Calculated properties

According to DFT (LDA), α-tin(II) oxide (P4/nmm) (under biaxial strain of -1.6% in the (100) plane) has an average volume per atom of 16.4 Å^3/atom. As measured, unstrained SnO (P4/nmm) has a volume of 18.13 Å³/atom (296 K, diffraction).
At the DFT (r2SCAN) level, Co2PdGe (Fm-3m) shows a density of electronic states g(E) within roughly 0.2 eV on either side of the Fermi level of 0.835 states/eV per atom, an average band velocity magnitude at EF of 3.388 10⁵ m/s, a spin polarization P close to the Fermi level of -56.35 % and a maximum local spin moment of 1.562 μ_B.
At the PET-MAD-S 1.6 (machine-learned potential) level, Nb4VC2N3 (P-6m2) (-2.25% uniaxial strain along [11-20]) shows a total energy per atom referenced to zero strain of 7.891 meV/atom and a σ (uniaxial, tension positive) of -10.75 GPa.
According to PET-OMat-S (machine-learned potential), W3NbSSe7 (P3m1) (remark: doubtful: it includes the strain energy of another functional's geometry) has a formation energy of -0.61 eV/atom.